r²SCAN+rVV10 run on HIRb2Se (P2_1/m, monoclinic) finished: heat of formation = -1.18 eV per atom
r2SCAN run on tetragonal trirutile CrO6Ta2 finished: heat of formation = -2.85 eV per atom
r2SCAN run on Cr4GaTe8 (F-43m, cubic) finished: heat of formation = -0.43 eV per atom
r2SCAN run on Bi2In2Sc5 (Cmce, orthorhombic) finished: theoretical density = 6.47 g/cc, energy relative to competing phases = -9 meV/atom, cohesive energy Ec = 3.95 eV per atom, density of states at the Fermi level = 0.53 per eV per atom
r2SCAN run on chalcopyrite magnesium germanium phosphide(110) surface (remark: on (110), next to Mg and P) finished: r²SCAN barrier height ΔE‡ for dissociating adsorbed H2 = 0.69 eV, dissociative adsorption barrier of gas-phase H2 (r2SCAN) = 0.547 eV, r2SCAN energy of H2 fragments coadsorbed on neighboring sites = 0.48 eV, ETS(H2 dissociation, r²SCAN) = 0.55 eV
HSE06 run on Al4BaO12Sb2 (I4/m, tetragonal) finished: heat of formation = -2.58 eV per atom
r2SCAN run on aurihydrargyrumite (Au6Hg5), (10-12) slab (remark: perhaps lowered by a distortion) finished: specific surface energy = 0.65 J/m^2
r²SCAN+rVV10 run on C2H2N6 (P2_1/c, monoclinic) finished: rigidity modulus = 5 GPa, Young's modulus E = 13 GPa
r2SCAN run on NaCl-type scandium monosulfide finished: γ (most stable face and termination) = 0.58 J/m^2, WF of the most easily formed facet in its most stable termination = 2.76 eV
r2SCAN run on B4Mn2V(110) surface (Immm, orthorhombic) finished: work function φ = 4.72 eV
HSE06 run on Sn3GeO5 (P21) finished: calculated direct gap Eg^dir = 2.67 eV, calculated band gap with SOC = 2.36 eV, theoretical density = 5.57 g/cc, energy relative to competing phases = 85 meV/atom
r2SCAN run on D019 Ir3Mo(0001) surface finished: *H2O adsorption energy ΔE from r2SCAN = -0.89 eV, *NH3 adsorption energy ΔE from r2SCAN = -1.36 eV, r2SCAN adsorption energy difference (H2O minus NH3) = 0.479 eV
r2SCAN run on Hf3O12SnSr4 (P-1, triclinic) finished: theoretical density = 7.33 g/cc, energy relative to competing phases = 0 meV/atom, cohesive energy Ec = 6.55 eV per atom
r²SCAN+U run on CaV2O4 (P21/c), (010) surface finished: E_ads(H) on an anion = -0.68 eV
r²SCAN+rVV10 run on cubic Cs3AlF6 (Fm-3m) finished: volume = 19.4 Å³/atom; vs experimental value: volume 20.26 Å³/atom (diffraction)
r2SCAN run on LaRuSn2 (Cmcm, orthorhombic) finished: theoretical density = 8.40 g/cc, energy relative to competing phases = 18 meV/atom, cohesive energy Ec = 4.77 eV per atom, density of states at the Fermi level = 0.51 per eV per atom
r2SCAN run on O4PbZr (P2/c, monoclinic) finished: EST (hole) = 0.498 eV, self-trapped hole (STH) level above Ev = 1.43 eV
r2SCAN run on R-niobium pentoxide (C2/m, monoclinic), neutral vacant niobium site finished: change in total cell magnetization due to one vacancy = 1 Bohr magnetons
r2SCAN run on C2TiV2 (R-3m, rhombohedral) finished: rigidity modulus = 139 GPa, Young's modulus E = 349 GPa
r2SCAN run on δ-tantalum nitride, dilute O impurity finished: O_N defect relaxation volume ΔV_rel = 3.6 Å3
G0W0 from r²SCAN run on 3C-SiC (F-43m) finished: minimum vertical band gap from one-shot GW with spin-orbit coupling = 6.02 eV, calculated ΔEg (direct minus fundamental, SOC-corrected G0W0) = 3.45 eV
r2SCAN run on CaSnO3 (Pnma) (remark: no self-trapped carrier was found) finished: energy gain on self-trapping of an excess electron = 0.00 eV
r²SCAN+rVV10 run on cubic gallium antimonide finished: heat of formation = -0.20 eV per atom; vs experimental value: formation enthalpy -41.8 kJ/mol, or -0.217 eV/atom (298 K)
r2SCAN run on Ge5Ir3Sc2(010) surface (Ibam, orthorhombic) finished: work function φ = 4.30 eV
r²SCAN+rVV10 run on Rb2SiS3 (C2/m) finished: bulk elastic modulus = 21 GPa
the study of a defect (r²SCAN+rVV10, against HSE06's band edges) run on Ga2Se5 (C2/m), interstitial F finished: defect formation energy for a midgap Fermi level, minimized over the allowed atomic chemical potentials = 0.60 eV, energy to form the interstitial from its elemental reservoir at a mid-gap Fermi level = -2.75 eV
r2SCAN run on BiCu2Tb5 (I4/mcm, tetragonal) finished: average energy of a set of vacancies = 1.26 eV
r2SCAN run on Li5Nb7S14 (C2/c, monoclinic) finished: magnetic moment per atom = 0.00 Bohr magnetons per atom
r2SCAN run on lead zirconate(010) surface (Amm2, orthorhombic) finished: specific surface energy = 1.17 J/m^2
r²SCAN+rVV10 run on LaRhZr (P4/nmm, tetragonal) finished: volume = 24.4 Å³/atom
r2SCAN run on CrCuNi6 (P4/mmm, tetragonal) finished: rigidity modulus = 99 GPa, Young's modulus E = 255 GPa
r2SCAN run on Mg8NbPd40Sb7 (I4/mmm, tetragonal) finished: magnetic moment per atom = 0.00 Bohr magnetons per atom